Compound  Symmetry  Case  Functional  Remark  Result  observed
Ge₂O₈TiZr  P2  +1.5% equibiaxial strain in (001), other strain components zero  DFT (r2SCAN)  -  average nearest-neighbor distance 1.935 Å; shortest Ge–neighbor distance in the first coordination shell 1.898 Å; distance from Ge to its farthest first-shell neighbor 1.986 Å  -
CaCu5-type LaNi₅  -  -  DFT (PBE)  -  density of states within about 0.2 eV of the Fermi energy 0.977 states/eV per atom; spin polarisation near the Fermi level -39.34 %; largest local spin magnetic moment μ_spin 0.358 μ_B  -
SrPd2As2  I4/mmm  -  DFT (PBE)  without LO-TO splitting  highest phonon wavenumber at q = 0 (without LO–TO splitting) 189 cm^-1  -
In₂N₅Sc₃  I4/mmm  +1.5% biaxial strain parallel to (110)  MACE-MPA-0 (machine-learned potential)  -  E(ε) − E(0) 4.995 meV atom⁻¹; mean in-plane stress (negative in compression) 4.242 GPa  -
Cl₃CsIRb₃  Pm3̄m  under uniaxial strain of +1% in the [110] direction  DFT (LDA)  -  volume per atom 37.6 A^3/atom  -
NbSe₆Sr₂Ti  P3̄m1  -  DFT (PBEsol)  -  density ρ 5.475 g cm⁻³; average nearest-neighbor distance 2.733 Å; cell parameter a 6.903 Å; length of lattice vector c 5.805 Å; Sr-site bond length averaged over the 12 nearest neighbours 3.454 Å  -
CaHf₂O₆Sr  P4/mmm  -  vdW-DF-cx  -  m_e* 0.48 mₑ  -
Hg₂STe  P3m1  -  DFT (LDA)  -  θ_D from the mean sound velocity 127.0 K  -
Pb₂SSe  -  2D sheet, -2% in-plane uniaxial strain perpendicular to the shortest lattice vector  HSE06@PBE  -  calculated bandgap energy 1.67 eV  -
Co₈Nb₂TaTi  R3m  -3% biaxial strain parallel to (0001)  MACE-MPA-0 (machine-learned potential)  -  E(ε) − E(0) 25.77 meV atom⁻¹; mean in-plane stress (negative in compression) -11.48 GPa  -
bcc Mo  -  -  SCAN  -  C44 109.4 GPa; Hill-averaged Poisson ratio 0.294; polycrystalline P-wave velocity 6.602 km/s; v_t (polycrystal) 3.568 km/s; θ_D from the mean sound velocity 474.5 K  C44 = 110 GPa (bcc, single crystal, 298 K), Poisson's ratio = 0.293 (bcc, 298 K), longitudinal speed of sound = 6286 m/s, transverse speed of sound = 3.35 km/s (polycrystal, 295 K), Debye temperature = 379 K (calorimetric)
S₄WZr  P2/m  under 1.5 GPa  rev-vdW-DF2  -  density of states within about 0.2 eV of the Fermi energy 0.513 states/eV per atom  -